| Formula | Symmetry | Case | Theory | Remark | Result | lab value |
|---|---|---|---|---|---|---|
| orthorhombic Si3C2Ge | Pmm2, #25 | (010) in-plane biaxial strain of +1.6% | PBE+D3(BJ) | doubtful | density of states N(E) averaged over approximately EF ± 0.4 eV 0.141 states/eV per atom | - |
| CrMo2N3 | P-3m1 | - | DFT (PBEsol) | - | density of states N(E) averaged over approximately EF ± 0.4 eV 0.603 states/eV per atom | - |
| trigonal SnHf3Ge4 | P3m1, #156 | - | DFT-LDA | - | density of states N(E) averaged over approximately EF ± 0.4 eV 0.563 states/eV per atom | - |
| Mn3Pt | P-4m2 | -2.25% biaxial strain in the (001) plane | r2SCAN meta-GGA | - | density of states N(E) averaged over approximately EF ± 0.4 eV 0.624 states/eV per atom; largest local spin magnetic moment μ_spin 3.421 μB | unstrained Mn3Pt (Cu3Au type, Pm-3m): ordered moment = 3 μB (for Mn, 77 K, atomically ordered) |
| TiSn3Se8 | P2/m | +2.25% biaxial strain in the (100) plane, other dimensions held | vdW-DF2 | doubtful: it relaxed to a cell whose proportions differ from the given one's by over 8% | density of states N(E) averaged over approximately EF ± 0.4 eV 0.686 states/eV per atom; E_strained − E_unstrained 7.872 meV/atom; average of the two in-plane principal stresses (tension taken as positive) 1.844 GPa | - |
| cubic PdS2 | Pa-3, #205 | at the lattice parameters of PdSe2 | DFT (PBE) | - | density of states N(E) averaged over approximately EF ± 0.4 eV 0.612 states/eV per atom | - |
| trigonal NbW2MoS8 | P3m1, #156 | at 2 GPa | rev-vdW-DF2 | doubtful | density of states N(E) averaged over approximately EF ± 0.4 eV 0.184 states/eV per atom | - |
| tetragonal Cr2As | P4/nmm, #129 | (001) in-plane biaxial strain of -2% | DFT (PBE) | - | density of states N(E) averaged over approximately EF ± 0.4 eV 0.835 states/eV per atom; largest local spin magnetic moment μ_spin 1.148 μB | unstrained Cr2As (P4/nmm): ordered moment = 1.34 μB (for Cr, neutron diffraction) |
| monoclinic CrVS4 | P2/m, #10 | (001) in-plane biaxial strain of -4.5% | optB88-vdW | doubtful | density of states N(E) averaged over approximately EF ± 0.4 eV 0.483 states/eV per atom | - |
| tetragonal Ta3Nb4Ru7 | P4mm, #99 | +2.25% biaxial strain in (001), no Poisson relaxation | DFT (PBEsol) | - | density of states N(E) averaged over approximately EF ± 0.4 eV 0.954 states/eV per atom | - |
| trigonal Ag2AuSn | P3m1, #156 | at 8 GPa | DFT (PBEsol) | - | density of states N(E) averaged over approximately EF ± 0.4 eV 0.297 states/eV per atom | - |
| Mn2ZnHgSb4 | P-3m1 | - | DFT (PBE) | not the ground state | density of states N(E) averaged over approximately EF ± 0.4 eV 0.564 states/eV per atom; spin polarisation of the electronic states near the Fermi level -46.54 %; largest local spin magnetic moment μ_spin 2.646 μB | - |
| monoclinic ZrTaNbN3 | C2/c, #15 | -0.5% [001] uniaxial strain | DFT (PBEsol) | - | density of states N(E) averaged over approximately EF ± 0.4 eV 0.346 states/eV per atom | - |
| orthorhombic TaNb3Se8 | Cmmm, #65 | - | DFT (PBE) | - | density of states N(E) averaged over approximately EF ± 0.4 eV 0.590 states/eV per atom | - |
| monoclinic AuCu3Sn4 | C2, #5 | - | r2SCAN meta-GGA | - | density of states N(E) averaged over approximately EF ± 0.4 eV 0.314 states/eV per atom | - |
| CuCr2O4 | Fd-3m | - | DFT-LDA | doubtful | density of states N(E) averaged over approximately EF ± 0.4 eV 0.543 states/eV per atom; spin polarisation of the electronic states near the Fermi level 93.32 % | - |